compound & space group & system & expt. & functional & volume [Å³/atom] \\
\hline
ZnPbF6 & R-3 & - & volume = 13.86 Å³/atom (diffraction) & PET-MAD-S 1.6 (machine-learned potential) & 13.9 \\
Cu$_{2}$GaAlS$_{4}$ & I$\bar{4}$2m, no. 121 & - & - & HSE12s & 18.8 \\
Mg3ZnO4 & Pmm2 & - & - & rigid-ion Morse (force field) & 11.2 \\
Si$_{5}$GeP$_{8}$ & Cc, no. 9 & - & - & r²SCAN & 20.7 \\
Li$_{5}$AgCu$_{4}$ & Cmmm, no. 65 & uniaxial strain ε = -0.75% along [100] & - & MACE-MPA-0 (machine-learned potential) & 14.2 \\
Al$_{5}$N$_{2}$P$_{2}$Sb & R3m, no. 160 & uniaxial strain ε = +1.5% along [11$\bar{2}$0] & - & HSE & 17.4 \\
HfTi2Al4 & I4/mmm & - & - & TM & 16.7 \\
CuGaSTe & I2$_{1}$2$_{1}$2$_{1}$, no. 24 & - & - & r2SCAN+D3(BJ)-ATM & 22.4 \\